DFT results

crystal; symmetry; case; functional; result; lab value
Y2Cu2BeSi3; Amm2; -; r²SCAN; B0 113 GPa; -
RbMgCuC4; I-4m2; -; r²SCAN; r2SCAN-calculated ε_inf 2.74; -
Ba2CeMoO6; I4/m; -; r²SCAN+U; total magnetic moment per atom 0.00 μ_B/atom; -
CaNi2Ga2; I4/mmm; -; DFT-LDA; ΔEf -0.48 eV/atom; -
K2TlSbI6; R3; -; r²SCAN; atomic volume 47.2 Å3/atom; -
ilmenite-type nickel titanium trioxide; -; -; GGA-PBE; "maximum local moment m_max 1.50 μB; saturation magnetization 0.00 T; energy advantage of parallel spin alignment over the best alternative arrangement -12 meV per magnetic atom"; ordered moment = 2.25 μB (powder, for Ni, neutron diffraction), saturation moment per atom = 0.446 μB (in a saturating field, 1.5 K, pulsed-field magnetisation)
PdPbSn; F-43m; -; r²SCAN; B0 78 GPa; -
LaBiTe3; C2/m; -; r²SCAN+rVV10; calculated E_gap 0.82 eV; -
Lu2MgHfO6; P2_1/c; -; r²SCANh; total magnetic moment per atom 0.00 μ_B/atom; -
K3InBr4; I4/mmm; -; HSE; calculated E_gap 2.98 eV; -
C15 CuBe2; -; -; r²SCAN; ΔEf -0.15 eV/atom; -
BaIn2; P6/mmm; -; r²SCAN; atomic volume 36.3 Å3/atom; -
Na5TlS4; Pmn21; -; r²SCAN; atomic volume 24.6 Å3/atom; -
triclinic iron orthovanadate; -; -; HSE; atomic volume 13.0 Å3/atom; volume = 12.85 Å³/atom (diffraction)
Ti3Ni7B2; R-3m; -; r²SCAN; total magnetic moment per atom 0.31 μ_B/atom; -
ScCuZn; Amm2; -; r²SCAN; B0 104 GPa; -
SiIF5; Cm; -; r²SCAN+rVV10; total magnetic moment per atom 0.00 μ_B/atom; -
BaHfN2; P4/nmm; -; r²SCAN+rVV10; B0 116 GPa; -
Y2Ga3Ge; Pmm2; -; r²SCAN; "ρ_calc 6.19 g/cm^3; energy above the convex hull of competing phases -6 meV per atom; cohesive energy Ec 4.20 eV/atom; DOS at EF 0.29 per eV per atom"; -
Pt2Mo-type VNi2; Immm; -; GGA-PBE; ΔEf -0.25 eV/atom; -
Cu2SiTe3; Imm2; -; r²SCAN; "ρ_calc 5.72 g/cm^3; energy above the convex hull of competing phases 20 meV per atom; cohesive energy Ec 3.32 eV/atom; DOS at EF 0.12 per eV per atom"; Cu2SiTe3 (cubic or tetragonal): density = 5.47 g/cm³ (300 K)
NaGdPt6B2; P6/mmm; -; r²SCAN; B0 184 GPa; -
ScRu4Si3; Im-3m; -; r²SCAN; ΔEf -0.74 eV/atom; -
LiLaAu4O8; I-4; -; HSE; calculated E_gap 3.12 eV; -
AcCuOS; P4/nmm; -; r²SCANh; total magnetic moment per atom 0.00 μ_B/atom; -
K5Pb3As3; Pnma; -; HSE; calculated E_gap 1.17 eV; -
NaCo2S2; P-3m1; double counting: fixed, kelvin: 600; PBEsol+DMFT at 600 K with a fixed double counting, paramagnetic; "DMFT-calculated electronic gap of the paramagnet 0.0 eV; DMFT mass enhancement 2.8; DMFT Sommerfeld coefficient Cel/T per formula unit 28.9 mJ/(mol K²); maximum single-axis long-lived local moment of the paramagnetic phase from DMFT 1.1 μB; maximum DMFT instantaneous local moment √⟨m_z²⟩ 1.77 μB"; -
Li2ZrAs2; P-3m1; -; r²SCAN; ΔEf -1.03 eV/atom; -
TaSI3; P2/c; -; r²SCAN+rVV10; atomic volume 34.0 Å3/atom; -
CsScSnSe3; Cmcm; -; r²SCAN; "ρ_calc 4.24 g/cm^3; energy above the convex hull of competing phases 64 meV per atom; cohesive energy Ec 3.93 eV/atom"; -
Ti2CoAl; Fm-3m; -; GGA-PBE; atomic volume 14.9 Å3/atom; -
NaOH·2H2O; Pmn2_1; -; r²SCAN+rVV10; "ρ_calc 1.55 g/cm^3; energy above the convex hull of competing phases 21 meV per atom; cohesive energy Ec 3.58 eV/atom"; -